First-principles data

Formula; Symmetry; System; Functional; Theoretical band gap [eV]; experiment
NaK2AgO2; I4/mmm; -; HSE06; 2.4; -
TeO3; R-3c; -; TASK; 2.4; band gap = 3.25 eV (VF3-type rhombohedral (phase I, beta-TeO3), powder)
BaSrMgAs2; Cmc21; at 0.5 GPa; HISS+SOC; 1.7; -
InAlTe2; C2/m; -; HSE06; 1.4; -